Q: What does r2SCAN meta-GGA give for the (211) facet of calcium pyroniobate (Ca2Nb2O7) in Fd-3m, no. 227?
A: The surface energy is 1.33 J/m2.

Q: What does a model fitted to full electron-phonon transport (PBEsol, on bands fitted to HSE06's, with spin-orbit coupling) give for scandium oxysulfide (Sc2O2S) in P6_3/mmc, no. 194?
A: The best power factor with holes, as a mean over directions, by a model fitted to full matrix elements is 5.9 μW/(cm K²).

Q: What does r2SCAN meta-GGA give for SnCd2GeP4(102) in I-4, no. 82?
A: The surface energy is 0.74 J/m2.

Q: What does r2SCAN meta-GGA give for CaSnGeO5 in P-1?
A: The volume is 12.8 Å³/atom.

Task: estimate the r2SCAN+rVV10 result for Bi4Au3La3 in I-43d, no. 220.
Answer: density 11.10 g/cm³, energy above competing phases -78 meV/atom and cohesive energy 4.38 eV/atom

Task: estimate the r2SCAN+rVV10 result for Re6Cs4S13 in C2/c, no. 15.
Answer: density 6.00 g/cm³, energy above competing phases -8 meV/atom and cohesive energy 4.89 eV/atom

Q: What does r2SCAN+U give for PbCu6O8Se2Cl5 in C2/m, no. 12?
A: The volume is 17.5 Å³/atom.
In the lab, PbCu6O8Se2Cl5 (C2/m) shows a volume of 17.23 Å³/atom (293 K, diffraction).

Task: estimate the TASK result for ordered MgTe0.75Se0.25 in P-4m2, no. 115.
Answer: theoretical excess of the least direct gap over the band gap in TASK 0.00 eV

Task: estimate the r2SCAN meta-GGA result for Ca2Cu3AlGe4 in P-4m2.
Answer: phonon-limited resistivity at 300 K along the best direction 9.26 μΩ cm

Task: estimate the an optimally tuned hybrid with spin-orbit coupling result for cubic zirconia.
Answer: theoretical band gap 5.41 eV
In experiments on it, the band gap is 5.8 eV (cubic fluorite, indirect).

Q: What does r2SCAN meta-GGA give for Co2Y3Ge7(131) in Cmmm, no. 65 (without spin polarization)?
A: The surface energy is 1.10 J/m2.

Q: What does Ziman's formula (on r2SCAN's electron-phonon coupling, with PBEsol's spin-orbit correction) give for BaZn2Sn2 in P4/nmm?
A: The rise of the phonon-limited resistivity with temperature at 300 K in r2SCAN, with any correction for spin-orbit coupling is 0.344 % per K.

Task: estimate the r2SCAN meta-GGA result for alpha-Ta5Si3 in I4/mcm.
Answer: energy of formation -0.61 eV/atom
As measured, it has a formation enthalpy of -334.9 kJ/mol.

Task: estimate the r2SCAN meta-GGA result for GaNi6Si(110) in Fm-3m, no. 225.
Answer: work function 4.33 eV

Task: estimate the r2SCAN+U result for pseudobrookite-type magnesium dititanate.
Answer: share of the heat-carrying phonons' scattering that is by four-phonon collisions at 300 K by the Boltzmann equation in r2SCAN+U 6.8 %

Task: estimate the r2SCAN meta-GGA result for GaCrO3 in C2/c.
Answer: net moment 0.00 μB/atom

Q: What does r2SCAN0 give for TiHf2O6 in P4_2/mnm, no. 136?
A: The energy of formation is -3.67 eV/atom.

Task: estimate the r2SCAN meta-GGA result for Zr3Te in I-4, no. 82.
Answer: net moment 0.00 μB/atom

Q: What does r2SCAN meta-GGA give for BeZr3O in Cmcm, no. 63?
A: The density is 6.24 g/cm³, the energy above competing phases is 8 meV/atom, the cohesive energy is 6.01 eV/atom and the states at Fermi level is 0.77 per eV per atom.

Q: What does r2SCAN+rVV10 give for K4SnSe4 in Pnma?
A: The lowest optical vibration at Γ is 30 cm⁻¹, the highest vibration at Γ, with the longitudinal shift is 262 cm⁻¹ and the polar coupling factor 1/ε∞ − 1/ε0 is 0.1467.

Task: estimate the r2SCAN+rVV10 result for BaPd2As2 in I4/mmm.
Answer: energy of formation -0.87 eV/atom

Task: estimate the r2SCAN meta-GGA result for MgPbLi2O4 in Pmn2_1, no. 31.
Answer: electronic permittivity by r2SCAN 3.69

Q: What does r2SCAN meta-GGA give for Be2Si2AsP3 in C2, no. 5?
A: The depth of absorption at 30.4 nm by TDDFT is 184.3 nm, the depth of absorption at 58.4 nm by TDDFT is 38.1 nm, the reflectance at 30.4 nm by TDDFT is 0.22 %, the reflectance at 58.4 nm by TDDFT is 10.6 % and the depth of absorption at 30.4 nm over that at 58.4 nm is 4.8.

Task: estimate the r2SCAN meta-GGA result for A15 BiNb3.
Answer: density 10.56 g/cm³, energy above competing phases -5 meV/atom, cohesive energy 5.44 eV/atom and states at Fermi level 0.31 per eV per atom

Q: What does HSE06 hybrid DFT give for Dy2CO in R-3m, no. 166 (remark: 4f levels left out)?
A: The theoretical band gap is 0.17 eV.

Task: estimate the r2SCANh, of the electrons alone, at long wavelengths result for ZrSi2O6 in C2/c.
Answer: birefringence 0.053 and refractive index 1.704

Q: What does r2SCAN, Reuss's bound at 300 K give for zinc-blende AlP in F-43m?
A: The Reuss bulk modulus at 300 K by r2SCAN is 88.7 GPa.
Experimentally, it has a bulk modulus of 95 GPa.

Q: What does Meep, on r2SCAN give for Ho2V2C3 in C2/m?
A: The contrast of the mask's dense lines is 95.3 % and the mask's difference in best focus between two pitches is 7.2 nm.

Task: estimate the r2SCAN, without spin-orbit coupling, over all directions result for barium bismuth niobate (BaBi2Nb2O9) in I4/mmm, no. 139.
Answer: mean electron mass 0.46 m_e

Q: What does AMSET without the carriers' screening of phonons (r2SCAN's bands fitted to HSE06's, with spin-orbit coupling) give for CdHg2MgS4 in I-42m, no. 121?
A: The mobility of electrons at 600 K by AMSET is 56 cm²/(V s), the peak power factor with electrons at 600 K by AMSET is 2.6 μW/(cm K²), the Seebeck coefficient with 10¹⁹ electrons per cm³ at 600 K by AMSET is -175 μV/K, the peak figure of merit with electrons at 600 K for an assumed lattice is 0.13, the mobility of electrons at 600 K by AMSET along the second-best axis is 56 cm²/(V s) and the rate at which polar phonons scatter electrons in the pure crystal at 600 K is 160.9 per ps.

Task: estimate the r2SCAN meta-GGA result for SnSr3N3 in R-3, no. 148.
Answer: lattice thermal conductivity in its best direction at 300 K by the Boltzmann equation in r2SCAN 3.64 W/(m K)

Q: What does r2SCAN meta-GGA give for Ru6Zr5Mg(10-13) in P-3m1, no. 164?
A: The surface energy is 2.53 J/m2.